Calculated properties

Within r2SCAN+U, CaF5Ti (110) (space group C2/c) (F-terminated, with F and F beneath, from the bulk band edges) is found to have a CBM depth below vacuum of 5.0 eV.
NPtSr6 (space group C2/m) was studied in r2SCAN+rVV10, where its calculated bandgap in the monolayer limit equals 0.00 eV.
Within r²SCAN, C15 LuRh2 (100) (terminated by a half-occupied layer of Lu, with 2 Rh beneath) is found to have an out-of-plane displacement of outer lutetium atoms (positive away from the slab centre) of -0.28 Å.
Within r2SCAN+rVV10, AgIn2PSe2 (space group I-4m2) is found to have a calculated lowest direct bandgap of 0.33 eV.
La on the Zr site paired with F at an interstitial site in monoclinic zirconium(IV) oxide was studied in HSE06 (remark: F_i can rearrange into a lower defect), where its E_bind (positive = bound) for (La_{Zr}–F_{i})′′ from La_{Zr}′ + F_{i}′ equals 0.49 eV.
1T-palladium ditelluride (10-10) (Te-terminated, with Pd beneath) was studied in r2SCAN+rVV10, where its work function φ equals 4.9 eV.
Ca on the Hf site paired with Si on the Hf site in monoclinic hafnium(IV) oxide (space group P21/c) was studied in HSE06, where its total magnetization for charge state q = -2 equals 0 μB.
Within r²SCAN, the (011) surface of BeGeAsP (space group I212121) (ending in As over Be and, on the other side, ending in Be over P) is found to have an average surface energy of the two slab faces of 1.29 J/m^2 and an average isotropic surface stress (positive = tensile) of 1.4 N/m.
RuY2Zn (100) (space group P4/mmm) (terminated by a half-occupied layer of Y, with RuZn beneath) was studied in r²SCAN, where its out-of-plane displacement of outer yttrium atoms (positive away from the slab centre) equals -0.27 Å.
Within HSE06, N on the Te site paired with P on the Te site in sphalerite zinc telluride (remark: the host may rearrange around N_Te–P_Te(+2); shallow levels aren't counted) is found to have a highest stable q of 2 e.
Within HSE06, Tb on the Zr site in Zr2WO4(PO4)2 (zirconium phosphate tungstate) (space group Pbcn) (remark: further charges may be stable; 4f levels left out) is found to have a (0/−1) charge transition level above the VBM of 0.80 eV and a (0/−1) charge transition level below the CBM of 4.48 eV.
Within r²SCAN, Ga in dilute solid solution in β-zirconium monosilicide (space group Cmcm) (remark: it replaces Si; with a chemical potential of -1.24 eV for the replaced atom) is found to have an enthalpy of dissolution of the solute from its elemental form of -1.00 eV.
Within HSE06, Al vacancy in Ba2CaAl2As4 (space group C2/m) (remark: further charges may be stable) is found to have a (0/−1) charge transition level above the VBM of 0.04 eV and a (0/−1) charge transition level below the CBM of 0.80 eV.
Experimentally, Sb2Se3 (orthorhombic, Pbnm setting, Pnma) has an ionisation energy of 5.13 eV ((100) face, XPS valence band edge and secondary electron cut-off). Within HSE06, a (201) slab of Sb2Se3 (diantimony triselenide) (space group C2/m) (Se-terminated, with Se and Sb beneath, from the bulk band edges) is found to have a valence band maximum below the vacuum level of 5.4 eV.
Ge on Al's site next to a vacancy of N in wurtzite AlN (space group P63mc) was studied in HSE06 (remark: Ge_Al–v_N(-4) may not be converged), where its E_bind (positive = bound) for E_F at the CBM equals 3.46 eV.
Ba3In4Sn4 (001) (space group Immm) (Sn-terminated, with 2 In beneath) was studied in r²SCAN, where its out-of-plane displacement of outer tin atoms (positive away from the slab centre) equals 0.01 Å.
B on the Ge site in Ca2GeMg2Si (space group P4mm) was studied in DD-RSH-CAM, where its (0/−1) charge transition level above the VBM equals 0.01 eV and its (0/−1) charge transition level below the CBM equals 0.38 eV.
Within r²SCAN, BaF5Sb (010) (space group Pbcm) (terminated by 2 F, with Sb beneath) is found to have an out-of-plane displacement of outer fluorine atoms (positive away from the slab centre) of -0.16 Å.
Within r²SCAN, Cu in dilute solid solution in florenskyite (FePTi) (remark: it replaces Fe; with a chemical potential of -0.33 eV for the replaced atom) is found to have an enthalpy of dissolution of the solute from its elemental form of 0.33 eV.
C14 Al2Hf (10-11) (space group P63/mmc) (terminated by a half-occupied layer of Hf, with 2 Al beneath and, on the other side, terminated by a half-occupied layer of Hf, with HfAl beneath) was studied in r²SCAN, where its average surface energy of the two slab faces equals 1.84 J/m^2 and its average isotropic surface stress (positive = tensile) equals 2.2 N/m.
P in dilute solid solution in ordered TiGe0.25Si0.75 (space group P21/m) was studied in r²SCAN (remark: it replaces Ge; with a chemical potential of 0.0 eV for the replaced atom), where its enthalpy of dissolution of the solute from its elemental form equals -0.86 eV.
Cr migration by the interstitial mechanism in TiO2 (space group I41/amd) (anatase, charge +3, unpaired electrons: 3) was studied in HSE06, where its three-dimensional migration energy equals 1.18 eV.
N on the Sn site in Nb2NiRuSn2 (space group I-42d) was studied in r2SCAN with HSE06 band edges (remark: further charges may be stable), where its (+1/0) charge transition level above the VBM equals 0.37 eV and its (+1/0) charge transition level below the CBM equals 0.20 eV.
A statistically disordered mixed crystal of LaGa0.25Cu0.75O3 (space group R-3c) was studied in r²SCAN, where its average copper–oxygen nearest-neighbour (NN) separation equals 1.96 Å and its average gallium–oxygen nearest-neighbour (NN) separation equals 1.96 Å.
PoYb (111) (space group Fm-3m) (terminated by a half-occupied layer of Yb, with Po beneath) was studied in r2SCAN+rVV10, where its E_surf equals 1.0 J/m^2.
Within r²SCAN, GeSc5Se5 (space group C2/m) is found to have a shortest Sc–Se bond length of 2.66 Å and a shortest Sc–Ge bond length of 2.67 Å.
Within r2SCAN with HSE06 band edges, the O self-interstitial in AgO5PSn (space group C2/c) (reservoirs: phases into which the host would decompose) (remark: further charges may be stable) is found to have a formation energy ΔE_f with the Fermi level at the center of the bandgap of 3.21 eV.
K on the Ba site in barite (barium sulphate) was studied in r2SCAN with HSE06 band edges (remark: further charges may be stable), where its N_unpaired (q = 0) equals 1 and its N_unpaired (q = -1) equals 0.00.
Within r2SCAN with HSE06 band edges, the Cu self-interstitial in cuprite red copper oxide is found to have a (+1/0) charge transition level above the VBM of 1.88 eV and a (+1/0) charge transition level below the CBM of 0.15 eV.
N3YZr2 (101) (space group I4/mmm) (N-terminated, with Zr, N and Zr beneath) was studied in r²SCAN, where its work function φ equals 3.4 eV.
Within r2SCAN+U, the (001) surface of Sr4MoO6 (space group C2/c) (ending in O over 2 Sr, from the bulk band edges) is found to have a CBM depth below vacuum of 0.7 eV.
Interstitial Pd (Pd_{i}) diffusion in BN (boron nitride) (zinc-blende, neutral charge state) was studied in CCSD(T) embedded in RPA+ (remark: HSE06's own value at that k-point differs by 0.30 eV from that with the cell's usual sampling, so the defect's levels disperse or its state differs; It changes RPA+ by unusually much, and no larger region or basis confirmed that; this method missed its lab check), where its three-dimensional diffusion barrier equals 1.99 eV.